crystal & symmetry & case & lab value & method & remark & result \\
\hline
Zn2SSe & Cm & Cm order with 44% unlike pairs & - & SCAN & doubtful: it includes the strain energy of another functional's geometry & formation energy from the elements -0.87 eV per atom \\
Ag5In4 & No. 139 & - & - & GGA-PBEsol & - & DOS near EF (about ±0.2 eV) 0.344 states/eV per atom \\
CaH2 & Fm-3m & - & CaH2 (Pnma): formation enthalpy -189 kJ/mol, or -0.653 eV/atom (298.15 K) & GGA-PBEsol & - & formation energy from the elements -0.58 eV per atom \\
D022 NbAl3 & I4/mmm & - & - & LAK & - & reflectance R at λ = 589 nm 52.43 %; 589 nm refractive index 4.715; extinction coefficient κ (λ = 589 nm) 2.644; 193 nm refractive index 1.576; extinction coefficient κ (λ = 193 nm) 3.391 \\
SnZrSe2Te2 & C2/m & - & - & optB88-vdW & - & DOS near EF (about ±0.2 eV) 0.505 states/eV per atom \\
B2 InLa & - & - & - & optB88-vdW & - & V/N 31.0 A^3/atom \\
InGa2Al3As6 & No. 156 & -0.8% uniaxial strain along [11-20] & - & GFN1-xTB (tight binding) & - & strain energy per atom -2.344 meV/atom; uniaxial stress (tension positive) -0.120 GPa \\
β-CoAl & - & - & - & DFT-LDA & - & DOS near EF (about ±0.2 eV) 0.464 states/eV per atom; mean Fermi velocity ⟨vF⟩ 3.228 10⁵ m/s; energy difference ΔE with respect to the P213 phase -178.3 meV/atom \\
MgZn5S4Se2 & No. 156 & at 3 GPa & - & HSE & - & calculated Eg 2.89 eV \\
SrPd5Ge2 & No. 71 & +1.2% biaxial strain in the (001) plane & - & GGA-PBEsol & - & calculated Eg 0.00 eV \\
ordered PbSe0.8Te0.2 & No. 71 & - & - & HSE & - & calculated lowest direct bandgap 0.777 eV \\
pilsenite (Bi4Te3) & R-3m & - & volume 34.22 Å³/atom (diffraction) & SevenNet-0 (machine-learned potential) & - & V/N 35.9 A^3/atom \\
V5Se4 & No. 87 & +2.25% biaxial strain in the (001) plane & - & r²SCAN & - & strain energy per atom 11.28 meV/atom; direction-averaged in-plane stress σip (positive for tension) 5.106 GPa \\
Co2Pt2Ni3 & No. 160 & - & - & GAM & - & DOS near EF (about ±0.2 eV) 1.305 states/eV per atom; spin polarization near EF -75.74 %; maximum spin magnetic moment on a single atom 1.947 μB \\
Hf3ZrO8 & P-4m2 & -3% biaxial strain in the (110) plane, other dimensions held & - & GGA-PBEsol & without LO-TO splitting & highest Γ-point phonon frequency 720 cm⁻¹ \\
ordered Mg0.5Zn0.5Se & No. 122 & - & - & r²SCAN & - & formation energy from the elements -1.15 eV per atom \\
In2Al2NAs3 & Pmm2 & -2% uniaxial strain along [001] & - & GGA-PBEsol & - & V/N 21.4 A^3/atom \\
Fe2WCSn & No. 123 & on the lattice of Fe2CrCSn & - & r2SCAN+SOC & - & magnetization M 0.77 Bohr magnetons per atom \\
Ni5Co2Cu4 & No. 8 & - & - & MACE-MPA-0 (machine-learned potential) & - & formation energy from the elements 0.06 eV per atom \\
AgCd2AlS4 & No. 40 & - & - & SevenNet-0 (machine-learned potential) & - & G_VRH 12.72 GPa; VRH-averaged elastic modulus E 35.00 GPa; ω_max(Γ) of the simulation cell 399.0 cm⁻¹; energy relative to the I-42m ordering 61.95 meV/atom; Poisson's ratio (Hill) 0.376; aggregate compressional wave velocity VP 3.901 km s⁻¹ \\
Ti4CoNi3Si4 & No. 6 & - & - & DFT-LDA & - & DOS near EF (about ±0.4 eV) 0.672 states/eV per atom \\
Sr2ZrTiO6 & No. 12 & - & - & SevenNet-0 (machine-learned potential) & - & frequency of the lowest Γ-point optical mode (negative values denote imaginary frequencies) 52.56 cm⁻¹ \\
C4H8N10O8 & P-1 & at 1.5 GPa & - & rVV10 & doubtful & me* 4.47 m_0 \\
AuCu5 & Pmmn & +1.5% uniaxial strain along [001] & - & PET-OMat-S (machine-learned potential) & - & V/N 12.9 A^3/atom \\
TiZnAu & I4mm & - & - & DFT-LDA & - & magnetization M 0.00 Bohr magnetons per atom \\
C14H14Cl2N2O4Pt & No. 15 & at 4.5 GPa & - & HSE06+D3 & - & calculated Eg 3.34 eV \\
Cd2Zn2SeTe3 & No. 42 & - & - & GGA-PBEsol & - & orientationally averaged effective hole mass (harmonic average) 0.155 m_0 \\
SrTiO3 & No. 167 & - & SrTiO3 (Pm-3m): volume 11.85 Å³/atom (diffraction) & HSE & - & V/N 11.8 A^3/atom \\
Pt2MnGa & Fm-3m & on the lattice of Ni2MnGa & - & r²SCAN & - & calculated Eg 0.00 eV \\
CH6N4O4 & No. 14 & at 4 GPa & CH6N4O4 (P21/c): a = 3.701, b = 13.875 Å (single crystal, 296 K, single-crystal X-ray diffraction, on the paper's own axes) & HSE06+D3 & - & cell length a 3.429 angstrom; b lattice parameter 13.27 angstrom; unit cell dimension c 10.40 angstrom; mass density 1.987 g/cm³; average nearest-neighbor distance ⟨dNN⟩ 1.122 angstrom; shortest O–X distance (X in the first shell) 1.246 angstrom \\
In3GaP3Sb & No. 8 & +3% uniaxial strain along [010], other dimensions held & - & GGA-PBEsol & - & strain energy per atom 7.156 meV/atom; uniaxial stress (tension positive) 2.916 GPa \\
FePdPt2Ni4 & P-4m2 & at 12 GPa & - & PBEsol+DMFT & - & highest long-lived on-site d-electron moment in the paramagnetic (PM) phase 2.478 μB; maximum instantaneous local moment of a d shell 2.738 μB \\